ordered Sn0.75Ge0.25O2 [Pmmm] | PET-OMat-S (machine-learned potential) | volume: 11.9 Å³ per atom
Mg2PI [P3m1] | SCAN | volume: 25.1 Å³ per atom
CSi9 [Cm], -1.2% uniaxial strain along [001] | DFT-PBE | volume: 17.9 Å³ per atom
Sn2Cu [I4/mmm] | PET-OMat-S (machine-learned potential) | volume: 22.1 Å³ per atom
simple cubic Sn | DFT-PBEsol | volume: 27.9 Å³ per atom [observed: Sn (I41/amd): volume 27.06 Å³/atom (298 K, diffraction)]
Al2CuCo2 [R-3m], -3.6% biaxial strain in the (0001) plane | DFT-PBE | volume: 12.1 Å³ per atom
CrN [P-6m2] | CHGNet 0.3.0 (machine-learned potential) | volume: 8.1 Å³ per atom [observed: CrN (Fm-3m): volume 8.92 Å³/atom (diffraction)]
Ag2K2SeTe [P4mm] | r2SCAN+D3(BJ) | volume: 27.3 Å³ per atom
GaZn5 [P-6m2] | DFT-PBEsol | volume: 14.7 Å³ per atom
SiO2 [P1], +2% biaxial strain in the (001) plane | DFT-PBEsol | volume: 17.6 Å³ per atom [observed: unstrained SiO2 (P1): volume 14.74 Å³/atom (diffraction)]
hcp Pd | DFT-PBE | volume: 15.4 Å³ per atom [observed: Pd (Fm-3m): volume 14.71 Å³/atom (diffraction)]
VTi3O8 [P-4m2], +3% uniaxial strain along [001] | MACE-MPA-0 (machine-learned potential) | volume: 11.9 Å³ per atom
ordered Ge0.75Si0.25 [C2/m] | DFT-PBEsol | volume: 22.0 Å³ per atom
Sc2LuLaO6 [R3] | MACE-MPA-0 (machine-learned potential) | volume: 14.6 Å³ per atom
Fe3CrZn2O8 [R-3m] | PBE+U | volume: 11.1 Å³ per atom
Ti8CN3 [P2/m], +4.5% uniaxial strain along [010] | PET-MAD-S 1.6 (machine-learned potential) | volume: 12.8 Å³ per atom
MgSe2O5 [C2/c], +2.4% uniaxial strain along [001] | DFT-PBEsol | volume: 13.4 Å³ per atom
CsCl-type RuSi [Pm-3m] | DFT-PBEsol | volume: 12.3 Å³ per atom
Ga2Cu2SSe3 [C2] | DFT (LDA) | volume: 20.2 Å³ per atom
cubic TiSrO3 [Pm-3m], -1.5% uniaxial strain along [111] | DFT-PBEsol | volume: 11.8 Å³ per atom [observed: unstrained TiSrO3 (Pm-3m): volume 11.85 Å³/atom (diffraction)]
La2PN [P4/mmm] | BLYP | volume: 24.7 Å³ per atom
Fe2LaP2 [I4/mmm], +0.8% biaxial strain in the (001) plane | DFT-PBE | volume: 16.0 Å³ per atom
Zr6NiTe2 [P-62m] | DFT-PBEsol | volume: 20.6 Å³ per atom
Al2Ga6Te3Se3S2 [Pm], at 4.5 GPa | r2SCAN+D3(BJ) | volume: 23.3 Å³ per atom